Simulation summary

crystal; symmetry; case; method; remark; result; measured
trigonal ordered Mg0.5Zn0.5S0.5Se0.5; P3m1; (11-20) facet, 8.1 Å slab; MACE-MPA-0 (machine-learned potential); -; specific surface energy 0.31 J m⁻²; -
Sb3ScSe2Te4; -; antimony-site titanium (site 2 of 3) in a sheet, site fraction 1/6; DFT (LDA); doubtful; electron work function 4.26 eV; -
orthorhombic ordered W0.5Mo0.5; Cmmm; (100) facet, 4.7 Å slab; DFT-PBE; -; density of states within about 0.2 eV of the Fermi energy 1.971 states/eV per atom; -
tetragonal NaLaO2 (sodium lanthanum oxide); I4_1/amd; sodium-site cadmium, site fraction 1/8; B3LYP; doubtful; "total spin magnetic moment of the cell 0.500 μ_B; maximum local spin moment 0.096 μ_B"; -
trigonal SnC (tin carbide); P3m1; carbon-site nitrogen (site 1 of 3), 8.33% N doping; DFT-PBEsol; -; "a 3.543 Å; c lattice constant 9.015 Å; mean separation between the doped site and its nearest neighbour (NN) 1.522 Å; relative variation of the volume per atom 0.266 %"; -
hcp magnesium; -; (10-10) facet, 16.5 Å slab; DFT-PBEsol; -; electron work function 3.68 eV; Mg (P63/mmc): work function = 3.66 eV
trigonal AuCuSn2; P-3m1; -; PET-OMat-S (machine-learned potential); -; formation energy per atom -0.13 eV atom⁻¹; -
SnHgSeTe; Pm; In substituting for Hg (next to 1 Se and 5 Te), under -1.6% of biaxial strain in the (100) plane ({100} on the underlying tetragonal axes), 1 in 8; DFT (r2SCAN); doubtful: it includes the strain energy of another functional's geometry; ΔE_sub -0.83 eV; -
orthorhombic GeSiTi; Fdd2; -; DFT-PBE; -; density of states within about 0.2 eV of the Fermi energy 0.364 states/eV per atom; -
WSiC2; P3m1; (11-20) surface, 4.6 Å film; DFT-PBE; doubtful: it includes the strain energy of another functional's geometry; specific surface energy 2.08 J m⁻²; -
monoclinic ordered NiGe0.5Si0.5; P2_1/m; (001) facet, 11.3 Å slab; DFT-PBE; -; density of states within about 0.2 eV of the Fermi energy 0.422 states/eV per atom; -
trigonal PtS2 (platinum disulfide); P-3m1; 2D form, 5 layers thick; HSEsol; -; calculated band gap 0.75 eV; PtS2 (1T layered, P-3m1): band gap = 1.03 eV (few layers, film, 3.8 nm, 77 K, STS)
WMo3S3Se5; P3m1; -; PBE0@PBE; -; "calculated widest band gap in the vicinity of the Fermi level 1.771 eV; calculated E_gap (HOMO-LUMO) 1.771 eV"; -
trigonal ordered W0.25Mo0.75Se0.75Te1.25; P3m1; tellurium-site arsenic (site 1 of 5), site fraction 1/15; rev-vdW-DF2; -; "a 3.430 Å; c lattice constant 27.27 Å; average distance from the impurity site to the 3 nearest atoms 2.570 Å; relative variation of the volume per atom -1.297 %"; -
ThCr2B6; Immm; -; DFT-PBEsol; -; "density of states within about 0.4 eV of the Fermi energy 0.407 states/eV per atom; modulus of rigidity (Hill average) 223.4 GPa; VRH Young's modulus 520.8 GPa; VRH Poisson's ratio 0.166"; -
orthorhombic ordered In0.5Ga0.5N; Pmn2_1; (100) facet, 6.8 Å slab; PET-OMat-S (machine-learned potential); -; specific surface energy 1.25 J m⁻²; -